| formula | symmetry | case | lab value | method | result |
|---|---|---|---|---|---|
| alpha-Hg2MoO4 | - | - | - | GW (G0W0 from HSE06) | calculated smallest direct gap 3.333 eV |
| Ca2Ti2S3O3 | Fmm2 | - | - | HSE | calculated smallest direct gap 1.341 eV |
| Bi2Si3O9 | P63/m | - | - | mTASK | calculated smallest direct gap 5.591 eV |
| As2Se3S | Cm | - | - | HSE06+D3 | calculated smallest direct gap 1.503 eV |
| NaBSe2 | I-42d | in the unit cell of AgBSe2 | - | M08-HX | calculated smallest direct gap 5.413 eV |
| Mg2SiO4 | P-3m1 | (0001) in-plane biaxial strain of -2.4% | unstrained Mg2SiO4 (forsterite, Pnma): band gap 8.8 eV | HSE | calculated smallest direct gap 6.896 eV; hole effective mass (harmonic mean over directions) 3.644 m_e; elastic strain energy 10.10 meV/atom; mean in-plane stress (negative in compression) -6.562 GPa |
| Sc3InGaN5 | Imm2 | (001) in-plane biaxial strain of -4.5% | - | mBJ | calculated smallest direct gap 1.669 eV |
| C12H4F4Cl2O2 | P-1 | at 1 gigapascals | - | r²SCAN | calculated smallest direct gap 1.448 eV |
| LaCuOTe | P4/nmm | - | band gap 2.4 eV (powder, optical measurement) | evGW@r²SCAN | calculated smallest direct gap 3.043 eV |
| Fr2NiF6 | Fm-3m | +0.75% biaxial strain in the (001) plane | - | HSE | calculated smallest direct gap 4.584 eV; hole effective mass (harmonic mean over directions) 2.753 m_e |
| GaAlPAs | Pmm2 | (001) in-plane biaxial strain of -2% | - | GGA-PBEsol | calculated smallest direct gap 1.394 eV |
| In3Ga5As8 | R3m | at 4 gigapascals | - | HSE | calculated smallest direct gap 0.901 eV |